Compound & Space group & System & Functional & Remark & Result & experiment \\
\hline
Ti$_3$MnFe$_2$ & P4/mmm, #123 & - & PBEsol+DMFT & - & maximum PM-phase persistent d-shell moment 0.392 μB; largest instantaneous d-shell magnetic moment 1.888 μB; quasiparticle mass enhancement 1.383 & - \\
Al$_4$Pb & P$\bar{3}$m1, #164 & - & HSE06 hybrid DFT & doubtful: it includes the strain energy of another functional's geometry & formation enthalpy 0.22 eV/atom & - \\
MgS & P42/mnm & - & r2SCAN meta-GGA & - & atomic volume 23.5 Å^3/atom & MgS (Fm-3m): volume 17.61 Å³/atom (diffraction) \\
ordered Hf$_{1.5}$Zr$_{0.5}$CTe & P3m1, #156 & - & MS-B86bl & - & atomic volume 17.5 Å^3/atom & - \\
RhCo$_2$Ru$_2$Al$_5$ & P4/mmm, #123 & - & MACE-MPA-0 (machine-learned potential) & - & VRH shear modulus G 113.9 GPa; E$_{Hill}$ 285.0 GPa; c$_{11}$ 323.7 GPa; c$_{12}$ 123.0 GPa; c$_{13}$ 119.9 GPa; c$_{33}$ 342.8 GPa & - \\
Cs3RbS2 & P-4m2 & - & DFT (PBEsol) & - & effective mass of electrons 0.34 m₀ & - \\
Lu3CuGeS7 & P63 & at 2.5 GPa & DFT (PBEsol) & - & calculated band gap 1.63 eV & - \\
Pt$_2$Pd$_3$ & I4/mmm, #139 & - & EAM (force field) & - & softest optical mode frequency at q = 0 (negative if unstable) 65.82 cm-1 & - \\
NbP$_6$O$_{12}$ & R$\bar{3}$, #148 & - & r2SCAN meta-GGA & - & D$_{calc}$ 2.693 g/cm3; mean NN distance 1.632 Å; length of lattice vector a 10.40 Å; lattice constant c 9.302 Å; average nearest-neighbor distance at the 7-coordinate P site 2.455 Å & - \\
ordered Sn$_{0.25}$Ge$_{0.75}$Te & R$\bar{3}$m, #166 & - & MACE-MPA-0 (machine-learned potential) & - & atomic volume 28.4 Å^3/atom & - \\
CoSnBiSb & Pm, #6 & - & PBEsol+DMFT & - & maximum PM-phase persistent d-shell moment 0.816 μB; largest instantaneous d-shell magnetic moment 1.545 μB; quasiparticle mass enhancement 1.988 & - \\
Li2MnZrSe4 & P2/m & spins alternating (001) planes & r2SCAN meta-GGA & - & atomic volume 20.5 Å^3/atom & - \\
Ru (ruthenium) & - & (0001)-plane biaxial strain: +1.6%, cell clamped out of plane & r2SCAN meta-GGA & without LO-TO splitting & highest Γ-point phonon frequency 249 cm-1 & - \\
SrInSn4 & Immm & - & r2SCAN meta-GGA & - & average DOS within approximately ±0.2 eV of the Fermi level 0.368 states/eV per atom & - \\
Sr$_3$BiO$_6$ & R$\bar{3}$, #148 & under uniaxial strain of +1% in the [0001] direction, other dimensions fixed & DFT (PBEsol) & - & strain-induced change in total energy 0.393 meV/atom; uniaxial normal stress (compression negative) 1.054 GPa & - \\
SiO$_2$ (silica) & Ia$\bar{3}$d, #230 & biaxially strained by -0.75% in the (111) plane & DFT (PBEsol) & - & strain-induced change in total energy 0.614 meV/atom; average in-plane stress (σ$_{xx}$ + σ$_{yy}$)/2 (tensile > 0) -0.709 GPa & - \\
NaLiTiTeO$_6$ & R3, #146 & - & BEEF-vdW & - & strong-absorption onset (α = 10 μm⁻¹) 3.305 eV; R(589 nm) 13.85 %; index of refraction at 589 nm 2.185; k (589 nm) 0.000; index of refraction at 193 nm 2.138; k (193 nm) 1.258 & - \\
ordered CsLaTe$_{0.5}$Se$_{1.5}$ & P3m1, #156 & biaxially strained by +3% in the (11$\bar{2}$0) plane & SevenNet-0+D3(BJ) (machine-learned potential) & - & atomic volume 38.3 Å^3/atom & - \\
Ni$_2$Cu$_3$ & Immm, #71 & (100)-plane biaxial strain: +2%, cell clamped out of plane & HSE06 hybrid DFT & - & average DOS within approximately ±0.2 eV of the Fermi level 0.317 states/eV per atom; maximum local spin moment 0.928 μB & - \\
Y$_4$AlSb$_5$ & I4/m, #87 & - & r2SCAN meta-GGA & - & atomic volume 29.0 Å^3/atom & - \\
Ru$_2$Co$_3$Rh & Pmm2, #25 & - & MACE-MPA-0 (machine-learned potential) & - & bulk modulus B 237 GPa & - \\
B$_5$P$_2$AsSb$_2$ & P1, #1 & P1 configuration, 56% heteroatomic pairs & DFT-LDA & doubtful: it includes the strain energy of another functional's geometry & formation enthalpy 0.01 eV/atom & - \\
MgAt2 & I-42d & - & HSE06 hybrid DFT & - & effective mass of electrons 0.25 m₀ & - \\
Li$_2$CdSiTe$_4$ & I$\bar{4}$2m, #121 & - & HSE12s & - & calculated minimum direct band gap 2.117 eV & - \\